Calculated properties

rVV10 gives tetragonal HfNI (No. 129) an atomic volume of 22 Å³/atom.

PET-MAD-S 1.6 (machine-learned potential) gives rhombohedral In3B4P4As3 (No. 160) an atomic volume of 18 Å³/atom.

r²SCAN gives monoclinic Tl2PbI3Cl (No. 8) an atomic volume of 44 Å³/atom.

GGA-PBEsol gives hexagonal LuNi3Cu2 (No. 191) an atomic volume of 13 Å³/atom.

r²SCAN predicts that tetragonal RuRh3Al4 (No. 123) has an atomic volume of 13 Å³/atom.

MS-B86bl predicts that ZrGe (Fm-3m) has an atomic volume of 20 Å³/atom.

vdW-DF2 gives trigonal Sn3PtS3Se5 (No. 156) an atomic volume of 27 Å³/atom.

Experiment gives SiC (R3m) at ambient pressure a volume of 10.33 Å³/atom (diffraction). GGA-PBEsol gives SiC (Imm2) (at 16 GPa) an atomic volume of 10 Å³/atom.

GGA-PBEsol gives trigonal Ga2Al2N3Sb (No. 156) (under 5 GPa pressure) an atomic volume of 14 Å³/atom.

MACE-MPA-0+D3(BJ) (machine-learned potential) gives thortveitite-type Sc2Ge2O7 (under biaxial strain of -0.75% in the (100) plane) an atomic volume of 13 Å³/atom.

In the lab, ZrNi2Ga (Fm-3m) shows a volume of 14.21 Å³/atom (diffraction). rev-vdW-DF2 predicts that Heusler ZrNi2Ga (Fm-3m) has an atomic volume of 14 Å³/atom.

Measurements on unstrained FeGe (P213) find a volume of 12.89 Å³/atom (diffraction). GGA-PBEsol predicts that kagome FeGe (under biaxial strain of +3% in the (10-10) plane) has an atomic volume of 14 Å³/atom.

r²SCAN gives LiAgAl2Te2Se2 (C2) an atomic volume of 27 Å³/atom.

HSE gives TiTa3Si2 (Fmm2) (+1.5% biaxial strain in the (001) plane) an atomic volume of 16 Å³/atom.

N12 gives orthorhombic TaVIr2O8 (No. 71) (under biaxial strain of -0.5% in the (001) plane) an atomic volume of 11 Å³/atom.

PET-OMAD-S (machine-learned potential) predicts that stannite Cu2CdGeSe4 (No. 121) has an atomic volume of 23 Å³/atom.